First-principles data

PBEsol run on Pd in Fm-3m, #225, at 3 GPa finished: density of states within about 0.2 eV of the Fermi energy = 2.106 states/eV per atom, ⟨v_F⟩ = 3.026 10⁵ m/s
r2SCAN run on ordered W0.375Mo0.625N in Pmm2, #25, Pmm2 configuration, 44% heteroatomic pairs finished: density of states within about 0.4 eV of the Fermi energy = 0.353 states/eV per atom, total-energy difference E − E(ordered Pm) = -0.179 meV/atom
PBE run on ReWS4 in P-6m2, #187, with the lattice vectors of WReSe4 finished: density of states within about 0.2 eV of the Fermi energy = 0.440 states/eV per atom
rev-vdW-DF2 run on ordered Ge0.5SiSn0.5C in P3m1, #156 finished: length of lattice vector a = 3.096 Å, unit-cell parameter c = 11.09 Å, density = 4.896 g/cm^3, mean nearest-neighbour distance = 2.053 Å
PBE run on RuZr6HfN8 in P2/m, #10 finished: density of states within about 0.4 eV of the Fermi energy = 0.329 states/eV per atom
PET-OMAD-S (machine-learned potential) run on In2S3 in R-3c, #167 finished: cell volume per atom = 22.0 Å³ per atom; vs measured: volume = 21.83 Å³/atom (diffraction)
GFN1-xTB (tight binding) run on ordered In0.25Ga0.75As in R3m, #160 finished: cell volume per atom = 24.3 Å³ per atom
CHGNet 0.3.0 (machine-learned potential) run on Al3CuCoRu in Amm2, #38, uniaxially strained by -2.4% along [100] finished: cell volume per atom = 12.8 Å³ per atom
PBE run on Al4NiPt3 in R3, #146, +1% equibiaxial strain in (0001) finished: density of states within about 0.2 eV of the Fermi energy = 0.197 states/eV per atom
PET-OMAD-S (machine-learned potential) run on monoclinic TaLaO4 (remark: doubtful: it relaxed to a cell whose proportions differ from the given one's by over 8%) finished: cell volume per atom = 14.5 Å³ per atom; vs measured: volume = 13.63 Å³/atom (diffraction)
rSCAN run on Al5CuCo2 in Pm, #6 finished: cell volume per atom = 12.9 Å³ per atom
LDA run on HfSe2 in Pa-3, #205 finished: cell volume per atom = 22.7 Å³ per atom
r2SCAN run on TiTaO4 in P-4m2 finished: magnetic moment = 0.16 Bohr magnetons per atom
PBE run on SnZnO3 in C2/m, #12 finished: shortest Sn–neighbor distance in the first coordination shell = 2.003 Å, maximum first-shell bond length around tin = 2.225 Å
rev-vdW-DF2 run on orthorhombic SiSe2 in Ibam, -1.5% biaxial strain in the (001) plane finished: frequency of the lowest Γ-point optical mode (negative values denote imaginary frequencies) = 60.38 cm-1
LDA run on NbZr3O8 in Pmm2, #25 finished: cell volume per atom = 10.6 Å³ per atom